Computed values

compound & space group & system & measured & method & remark & result \\
\hline
MgCu$_{2}$GeO$_{4}$ & C2/m & - & - & DFT-HSE06 & - & calculated least direct gap 2.45 eV \\
Ga$_{2}$MgSiAs$_{4}$ & P222$_{1}$ & - & - & DFT-r2SCAN & the doped crystal may be unstable & electron-phonon coupling λ with 0.1 electrons per atom in r2SCAN 0.72; logarithmic mean energy of the phonons that couple with 0.1 electrons per atom in r2SCAN 11.7 meV; superconducting temperature by anisotropic theory with 0.1 electrons per atom in r2SCAN 4.6 K; superconducting temperature with 0.1 electrons per atom in r2SCAN 4.5 K \\
Ni$_{10}$Si$_{2}$AsO$_{16}$ & R$\bar{3}$m & - & - & DFT-r2SCAN & the magnetic order is undecided & largest atomic moment 1.57 μB; magnetisation 0.32 T; size of the spin polarisation at Fermi level 37 %; lead of parallel spins over the best other order -46.7 meV per magnetic atom \\
MgPo & P6$_{3}$mc & - & - & DFT-HSE06 & - & calculated band gap 1.9 eV \\
Fe2Al2SiB6 & Cmmm & (021) surface & - & DFT-PBEsol & - & surface energy 1.6 J/m2 \\
IrCo$_{3}$ & Pm$\bar{3}$m & - & - & DFT-r2SCAN & - & volume 12 Å³/atom \\
InMgAsSe & Pmm2 & - & - & DFT-HSE06 & - & calculated least direct gap 1.19 eV; density 4.41 g/cm³ \\
Ac2O3 & C2/m & - & Ac2O3 (P-3m1): volume 18.16 Å³/atom (diffraction) & DFT-r2SCAN & - & volume 19 Å³/atom \\
YNiSb & F-43m & - & - & DFT-HSE06 & - & calculated least direct gap 1.50 eV \\
SiO$_{4}$S & Pnma & gap: G0W0 & - & the Bethe-Salpeter equation (on r2SCAN's bands, from G0W0's gap) & - & calculated photon energy of the first bright exciton (counted from G0W0's gap) 6.27 eV \\
Co$_{2}$Y$_{3}$B$_{2}$N$_{3}$ & I4/mmm & - & - & DFT-r2SCAN & - & volume 12 Å³/atom \\
In$_{2}$ScS$_{4}$ & C2/m & - & - & r2SCAN+rVV10 & - & volume 23 Å³/atom \\
I-WCu$_{2}$Se$_{4}$ & - & temperature: 600, bands: hse06, carriers: holes, doping: 19 & - & AMSET without the carriers' screening of phonons (r2SCAN's bands fitted to HSE06's, with spin-orbit coupling) & - & Seebeck coefficient with 10¹⁹ holes per cm³ at 600 K by AMSET 469 μV/K; peak power factor with holes at 600 K by AMSET 26.4 μW/(cm K²); peak power factor with holes at 600 K by AMSET along the best axis 36.2 μW/(cm K²); ratio of the best axis's peak power factor with holes at 600 K by AMSET to the worst axis's at that doping 4.9; peak figure of merit with holes at 600 K for an assumed lattice 1.07 \\
Sn$_{2}$BaTlO$_{6}$ & Fm$\bar{3}$m & - & - & r2SCAN+rVV10, from the Fermi surface & - & mean plasma frequency 2.47 eV \\
IrBe4Al & F-43m & - & - & r2SCAN+rVV10 & - & net magnetic moment 0.0 μB/atom \\
LiTa8Mo4N16 & P4/mmm & - & - & DFT-r2SCAN & - & volume 11 Å³/atom \\